Crystal	Symmetry	Theory	r²SCAN bandgap including SOC [eV]	experiment
PdPtS4	C2/m	r2SCAN+SOC	0.70	-
monoclinic Pb₂In₃PaTe₆	C2/m, No. 12	r2SCAN+SOC	0.40	-
orthorhombic NaIO₃ (sodium iodate)	Pnma, No. 62	r2SCAN+SOC	4.14	-
triclinic C₈H₁₃NO₃	P1̄, No. 2	r2SCAN+SOC	4.36	-
monoclinic BiAsSe₃	P2₁/m, No. 11	r2SCAN+SOC	0.15	-
CsYBeSe3	Cmcm	r2SCAN+SOC	2.44	-
orthorhombic RbHgBrCl₂	Cmcm, No. 63	r2SCAN+SOC	2.12	-
rhombohedral C₉H₂₇Ge₄	R3̄, No. 148	r2SCAN+SOC	4.47	-
monoclinic Ba₂Ca₃Bi₄	P2₁/c, No. 14	r2SCAN+SOC	0.22	-
orthorhombic SrBi₂Ta₂O₉ (SBT)	Aea2, No. 41	r2SCAN+SOC	2.84	SrBi2Ta2O9 (Cmc21): band gap 3.94 eV (photoconductivity)
tetragonal RbSrH₂F	P4/mmm, No. 123	r2SCAN+SOC	3.12	-
triclinic C₂₂H₃₀CdCl₂N₁₀O₆S₂	P1̄, No. 2	r2SCAN+SOC	1.98	-
CaCuO(AsO4)	P212121	r2SCAN+SOC	0.77	-
tetragonal Cs₂SrYbSb₂	P4̄m2, No. 115	r2SCAN+SOC	0.00	-
RbInBr2	P4/mmm	r2SCAN+SOC	1.90	-
triclinic ordered InTe₀.₅S₂.₅	P1, No. 1	r2SCAN+SOC	1.93	-
monoclinic AuAlSe₂	C2, No. 5	r2SCAN+SOC	2.00	-
orthorhombic Li₈Sb₂S	Immm, No. 71	r2SCAN+SOC	0.97	-
tetragonal ordered Ba₀.₂Sr₀.₈Te	I4/mmm, No. 139	r2SCAN+SOC	1.74	-
monoclinic Ag₂HgSnTe₂Se₂	C2, No. 5	r2SCAN+SOC	0.00	-
monoclinic SrV₂TeO₈	C2/m, No. 12	r2SCAN+SOC	1.79	-
Pb2HgCl4	C2/m	r2SCAN+SOC	1.75	-
Bi2Cu2O2SeS	P4mm	r2SCAN+SOC	0.30	BiCuOS0.5Se0.5 (alloy, P4/nmm): band gap 0.89 eV (infrared diffuse reflectance)
monoclinic ordered K₀.₅Na₀.₅BiCl₄	P2/m, No. 10	r2SCAN+SOC	2.29	-